GaSiTaO6 (P42nm, tetragonal), under 7.5 GPa / DFT-PBE / lattice constant a: 4.495 Å / cell length c: 8.722 Å / volumetric mass density: 7.062 g/cc / mean distance to the closest neighbouring atom: 1.829 Å
zirconium pentatelluride (Cmcm, orthorhombic), +1% strain applied along the [100] axis / PBE+D3(BJ) / lattice constant a: 4.012 Å / b-axis length: 14.29 Å / cell length c: 13.52 Å / volumetric mass density: 6.246 g/cc / mean distance to the closest neighbouring atom: 2.900 Å / smallest first-neighbour distance of tellurium: 2.794 Å [lab value: ZrTe5 (orthorhombic Cmcm): a = 3.98, b = 14.5, c = 13.72 Å (earlier experimental structure determination, on the paper's own axes); unstrained ZrTe5 (Cmcm): density 6.079 g/cm³ (298 K, pycnometry)]
ordered In0.75Ga0.25Se (P3m1, trigonal) / PBE+D3(BJ) / lattice constant a: 3.963 Å / cell length c: 16.59 Å / volumetric mass density: 5.371 g/cc / mean distance to the closest neighbouring atom: 2.616 Å / smallest first-neighbour distance of indium: 2.627 Å / distance from indium to the furthest atom in its first coordination sphere: 2.789 Å
ordered In0.8Ga0.2P0.8As0.2 (Imm2, orthorhombic) / DFT-PBE / lattice constant a: 4.177 Å / b-axis length: 4.177 Å / cell length c: 29.63 Å / volumetric mass density: 4.675 g/cc / mean distance to the closest neighbouring atom: 2.543 Å
ordered MoS0.75Se0.5Te0.75 (Pm, monoclinic), (001) in-plane biaxial strain of +3% / PBE+D3(BJ) / lattice constant a: 5.854 Å / b-axis length: 3.408 Å / cell length c: 12.89 Å / volumetric mass density: 6.599 g/cc / mean distance to the closest neighbouring atom: 2.511 Å / smallest first-neighbour distance of sulfur: 2.398 Å
ordered PbS0.2Se0.2Te0.6 (I4mm, tetragonal), +1.6% strain applied along the [001] axis / DFT-PBE / lattice constant a: 4.527 Å / cell length c: 32.46 Å / volumetric mass density: 7.636 g/cc / mean distance to the closest neighbouring atom: 3.045 Å / smallest first-neighbour distance of selenium: 2.919 Å / distance from selenium to the furthest atom in its first coordination sphere: 3.435 Å
VFeP2S6 (C2, monoclinic), under 2 GPa / rVV10 / lattice constant a: 5.785 Å / b-axis length: 10.39 Å / cell length c: 6.449 Å / volumetric mass density: 3.234 g/cc / mean distance to the closest neighbouring atom: 2.132 Å / smallest first-neighbour distance of iron: 2.396 Å
cadmium(II) chloride (R-3m, rhombohedral) / PBE+D3(BJ) / lattice constant a: 3.856 Å / cell length c: 17.57 Å / volumetric mass density: 4.034 g/cc / mean distance to the closest neighbouring atom: 2.652 Å / smallest first-neighbour distance of cadmium: 2.652 Å / distance from cadmium to the furthest atom in its first coordination sphere: 2.652 Å [lab value: a = 3.854, c = 17.46 Å (hexagonal), density 4.047 g/cm³ (hexagonal, 298 K)]